AuGaSi (F-43m) / r2SCAN meta-GGA / average volume per atom 18.2 Å^3/atom
6H-silicon carbide (P63mc), initialized in the P63mc phase / HSE06@PBE / calculated bandgap 2.93 eV; vs lab value: band gap = 2.86 eV (6H, 298 K, indirect)
KMgSb (P4/nmm), (110) in-plane biaxial strain of -3% / DFT (PBE) (remark: doubtful) / hole effective mass m_h* harmonically averaged over directions 0.529 m_0
Ag2In4Sn (I4mm), (100) in-plane biaxial strain of +2.4% / SevenNet-0 (machine-learned potential) / strain energy per atom 0.878 meV per atom / mean in-plane stress σ_∥ (positive = tensile) 0.320 GPa
rock salt zirconium monoxide / DFT (PBEsol) / average volume per atom 11.6 Å^3/atom; vs lab value: volume = 12.33 Å³/atom (diffraction)
Ag2In2SeTe3 (Amm2) / DFT (PBEsol) / ρ 5.948 g/cm3 / mean nearest-neighbour (NN) spacing 2.677 Å / cell parameter a 9.016 Å / length of lattice vector b 8.938 Å / unit-cell edge length c 12.57 Å
CHf2Sn MAX phase / DFT (PBE) / average volume per atom 17.5 Å^3/atom
TiSnSe4 (I-4m2) / DFT (PBEsol) (remark: doubtful: the gap is so narrow that the bands may be crossed or inverted) / calculated bandgap 0.06 eV
antimony sulfoiodide (SbSI) (Pnma), +1.5% [001] uniaxial strain / DFT-LDA / m_e* 0.31 m_0
MoN2W (C2/m), +0.8% [010] uniaxial strain / DFT (PBEsol) / average volume per atom 9.9 Å^3/atom
B2CoFe2Ni (Fmm2), (001) in-plane biaxial strain of +0.75% / DFT-LDA / average volume per atom 8.3 Å^3/atom
Co2Fe5NiPt2 (P4/mmm) / DFT (PBEsol) / average volume per atom 11.9 Å^3/atom